{"formula": "cotunnite-type ThS₂", "xc": "SCAN", "ΔEf [eV atom⁻¹]": -2.28, "observed": "formation enthalpy = -627 kJ/mol, or -2.17 eV/atom (orthorhombic)"}
{"formula": "AuSe", "sg": "C2/m", "xc": "PET-OMATPES (a learned potential that was trained on r2SCAN), at its own relaxed structure and not DFT's", "atomic volume [Å^3/atom]": 24.8, "observed": "volume = 23.02 Å³/atom (diffraction)"}
{"formula": "Heusler Co₂MnSi", "sg": "Fm3̄m", "xc": "r2SCANh", "site-resolved spin magnetic moment of Co [μB]": 1.09, "site-resolved spin magnetic moment of Mn [μB]": 3.24, "observed": "ordered moment = 0.75 μB (Heusler, for Co), ordered moment = 3.6 μB (L21, for Mn)"}
{"formula": "CoBr2", "sg": "P-3m1", "xc": "BEEF-vdW", "atomic volume [Å^3/atom]": 27.0}
{"formula": "pyrite FeS₂", "xc": "optB86b-vdW", "elastic stiffness coefficient c33 [GPa]": 417, "elastic stiffness coefficient c44 [GPa]": 116, "elastic stiffness coefficient c66 [GPa]": 116, "observed": "C44 = 109.4 GPa (cubic, single crystal)"}
{"formula": "DyAs", "sg": "Fm3̄m", "xc": "vdW-DF-cx", "atomic volume [Å^3/atom]": 23.7, "observed": "volume = 24.14 Å³/atom (diffraction)"}
{"formula": "Hf₂SnC MAX phase", "sg": "P6₃/mmc", "xc": "OFR2", "elastic stiffness coefficient c33 [GPa]": 266, "elastic stiffness coefficient c44 [GPa]": 104, "elastic stiffness coefficient c66 [GPa]": 93.3}
{"formula": "HgIn₂S₄ thiospinel", "case": "r²SCAN-relaxed geometry", "xc": "HSE06 with spin-orbit coupling", "calculated smallest direct band-gap energy Eg,dir [eV]": 1.65, "observed": "smallest direct gap = 1.75 eV (optical reflection)"}
{"formula": "monoclinic NiP₂", "case": "r²SCAN-relaxed geometry", "xc": "r2SCANh", "calculated smallest direct band-gap energy Eg,dir [eV]": 1.18, "observed": "band gap = 0.5 eV (monoclinic, polycrystal, thermal gap, extrapolated to 0 K, resistivity versus temperature)"}
{"formula": "Th2Se5", "sg": "Pbcn", "xc": "LAK", "atomic volume [Å^3/atom]": 25.8, "observed": "volume = 24.07 Å³/atom (diffraction)"}
{"formula": "TaCl₄", "sg": "C2/m", "xc": "r2SCAN, corrected for spin-orbit coupling", "ΔEf [eV atom⁻¹]": -1.56, "observed": "formation enthalpy = -705 kJ/mol, or -1.461 eV/atom (monoclinic, 298 K)"}
{"formula": "γ′-Fe₄N", "xc": "r2SCAN", "net magnetization [μB/atom]": 2.17, "observed": "saturation moment per atom = 1.78 μB"}
{"formula": "zircon-type ScPO₄", "xc": "MS2", "ΔEf [eV atom⁻¹]": -3.02}
{"formula": "bcc Na", "xc": "HSE06", "atomic volume [Å^3/atom]": 37.7, "observed": "volume = 37.71 Å³/atom (5 K, diffraction)"}
{"formula": "Be4B", "sg": "P4/nmm", "xc": "LDA", "atomic volume [Å^3/atom]": 7.5, "observed": "volume = 8.00 Å³/atom (diffraction)"}
{"formula": "Gd₂CuO₄", "sg": "I4/mmm", "xc": "RPBE", "atomic volume [Å^3/atom]": 13.5, "observed": "volume = 12.75 Å³/atom (diffraction)"}